| Crystal | Symmetry | System | Method | Result | experiment |
|---|---|---|---|---|---|
| Ir6Sn5Bi | P-6, #174 | - | r²SCAN | density 13.36 g/cm³; cohesive energy 5.23 eV/atom; states at Fermi level 0.223 per eV per atom | - |
| K2Mn4FeAlO12 | C2/m, #12 | temperature: 300 | Boltzmann equation in r2SCAN+U | mean width of the phonons, as a share of their frequency, in r2SCAN+U at 300 K 1.1 %; share of the lattice thermal conductivity that is tunnelling between modes at 300 K by the Boltzmann equation in r2SCAN+U 3.29 % | - |
| beryllium dibromide | P42/nmc, #137 | temperature: 300 | Boltzmann equation in r2SCAN+rVV10 | mean lattice thermal conductivity at 300 K by the Boltzmann equation in r2SCAN 11.50 W/(m K); lattice thermal conductivity in its worst direction at 300 K by the Boltzmann equation in r2SCAN 0.82 W/(m K); ratio of the lattice thermal conductivity in r2SCAN with dispersion forces at 300 K in the best direction to that in the worst 20.5; mean width of the phonons, as a share of their frequency, in r2SCAN with dispersion forces at 300 K 1.0 %; share of the lattice thermal conductivity that is tunnelling between modes at 300 K by the Boltzmann equation in r2SCAN 1.00 % | - |
| InTeSe | P21/c, #14 | - | HSE06 with spin-orbit coupling | computed band gap 1.3 eV | - |
| ordered InAs0.25P0.75 | Amm2, #38 | - | r2SCAN+rVV10 with the gap of HSE06, with independent particles | highest principal long-wave refractive index 3.11; energy of the single oscillator that stands for its dispersion 3.6 eV | - |
| KBa3Ta4O12 | Im-3m, #229 | (211) face | r²SCAN | surface energy 1.4 J/m2 | - |
| CsAu4Ga4 | I4/m, #87 | - | r²SCAN | energy of formation -0.3 eV/atom | - |
| GeSbTe3 | R3m, #160 | - | r2SCAN+D4 | density 6.32 g/cm³; energy above competing phases 51 meV/atom; states at Fermi level 0.51 per eV per atom | - |
| ordered W0.5Mo0.5O2 | I41md, #109 | - | r2SCAN+U | volume 12 Å³/atom | - |
| CsYHf2O6 | P-31m, #162 | - | r2SCAN0 | volume 20 Å³/atom | - |
| ZnIn2Ga2As4Te | Cm, #8 | - | r2SCAN+rVV10 | energy of formation -0.4 eV/atom | - |
| InAl2As3 | Cmc21, #36 | - | r2SCANh | volume 24 Å³/atom | - |
| Cs2HgGe | Cmcm, #63 | - | r²SCAN | electronic permittivity by r2SCAN 9.94 | - |
| Li3MoO4 | Pc, #7 | - | r2SCAN+U | energy of formation -2.2 eV/atom | - |
| MgInGaTe2Se2 | P1 | - | HSE | computed band gap 2.1 eV | - |
| Li2BaBiF6 | Fm-3m, #225 | - | r²SCAN | shear modulus 39 GPa; Young's modulus 101 GPa | - |
| pyrite-type plumbic oxide | Pa-3, #205 | - | r²SCAN | volume 13 Å³/atom | PbO2 (P42/mnm): volume = 13.88 Å³/atom (diffraction) |
| Tl4Ge8S3 | P-3m1, #164 | - | r2SCAN+rVV10 | bulk modulus 36 GPa | - |
| GeOsS | Pmn21, #31 | - | HSE06 with spin-orbit coupling where it matters, at 300 K | density-of-states mass of the electrons in HSE06 0.82 mₑ | - |
| K2MoO2F4 | Cm, #8 | - | r2SCAN+rVV10 | net moment 0.0 μB/atom | - |
| AgZn3 | P-4m2, #115 | (001) face | r²SCAN | work function 4.5 eV | - |
| Be6Si5O12 | I-43m, #217 | - | GGA-PBEsol | shear modulus 93 GPa; Young's modulus 236 GPa | - |
| ZrRhSn | F-43m, #216 | - | r²SCAN | bulk modulus 138 GPa | - |
| SrMg2P2 | P-3m1, #164 | - | HSE | net moment 0.0 μB/atom | - |